crystal & symmetry & case & functional & remark & formation energy [eV per atom] & observed \\
\hline
rhombohedral CuIn$_2$ & R3m, rhombohedral & - & DFT (PBE) & - & 0.1 & - \\
tetragonal Ag$_4$OI$_2$ & I4/mmm, tetragonal & - & DFT (r2SCAN) & doubtful: it includes the strain energy of another functional's geometry & -0.2 & - \\
cubic V$_4$C & Pm$\bar{3}$m, cubic & - & PET-MAD-S 1.6 (machine-learned potential) & - & -0.2 & - \\
monoclinic Hf$_2$Zr$_3$Ti$_3$N$_8$ & P2/m, monoclinic & - & DFT (PBE) & doubtful: it includes the strain energy of another functional's geometry & -1.7 & - \\
CsKHCl & P4mm & - & SevenNet-l3i5 (machine-learned potential) & - & -1.0 & - \\
monoclinic Na$_2$PbGeS$_4$ & C2/m, monoclinic & - & DFT (PBEsol) & doubtful: it includes the strain energy of another functional's geometry & -0.6 & - \\
calcite-type nitrate of soda & - & - & DFT (PBE) & - & -1.0 & formation enthalpy = -111.54 kcal/mol (soda niter, 298 K) \\
HfIr2NiSi4 & Pm & - & PET-OMat-S (machine-learned potential) & - & -0.4 & - \\
Pd3Cd3Sb2 & Pm & - & PET-OMAD-S (machine-learned potential) & - & -0.3 & - \\
monoclinic HfZr$_2$N$_3$ & C2/m, monoclinic & C2/m configuration, 50% heteroatomic pairs & DFT (PBE) & doubtful: it includes the strain energy of another functional's geometry & -1.9 & - \\
orthorhombic Ta$_2$ReMoP$_4$ & Pmm2, orthorhombic & - & DFT-LDA & doubtful: it includes the strain energy of another functional's geometry & -0.7 & - \\
cubic Na$_6$Te$_2$O$_8$FCl & Fm$\bar{3}$m, cubic & - & SevenNet-l3i5 (machine-learned potential) & - & -1.6 & - \\
monoclinic Ge$_3$C & C2/m, monoclinic & - & DFT (PBEsol) & - & 0.5 & - \\
orthorhombic Hf$_2$ZrGeO$_8$ & Cmmm, orthorhombic & - & LAK & doubtful: it includes the strain energy of another functional's geometry & -3.3 & - \\
tetragonal LaYPt$_4$Pb$_4$ & P4mm, tetragonal & - & DFT (r2SCAN) & doubtful: it includes the strain energy of another functional's geometry & -0.6 & - \\
Zr2VRu3Si3 & Amm2 & - & RPBE & doubtful: it includes the strain energy of another functional's geometry & -0.8 & - \\
orthorhombic ErMn$_2$BSi & Cmcm, orthorhombic & - & DFT (PBE) & - & -0.4 & - \\
orthorhombic SrHf$_7$ & Pmm2, orthorhombic & - & DFT (PBE) & - & 0.3 & - \\
orthorhombic Pb$_2$HfTiO$_6$ & Amm2, orthorhombic & - & MACE-MPA-0 (machine-learned potential) & - & -2.6 & - \\
KLaHf2O6 & Pmm2 & - & DFT (PBE) & - & -3.2 & - \\
HfC & P3m1 & - & PET-OMat-S (machine-learned potential) & - & 0.0 & HfC (B1, Fm-3m): formation enthalpy = -230.3 kJ/mol (298 K) \\
rutile GeO2 & P42/mnm & - & DFT (PBE) & doubtful: it includes the strain energy of another functional's geometry & -1.6 & formation enthalpy = -580.1 kJ/mol (298.15 K) \\
rhombohedral AlGa$_3$O$_6$ & R$\bar{3}$, rhombohedral & - & MACE-MPA-0 (machine-learned potential) & - & -2.3 & - \\
orthorhombic ZrGe$_2$SiO$_8$ & Immm, orthorhombic & - & DFT-LDA & - & -2.6 & - \\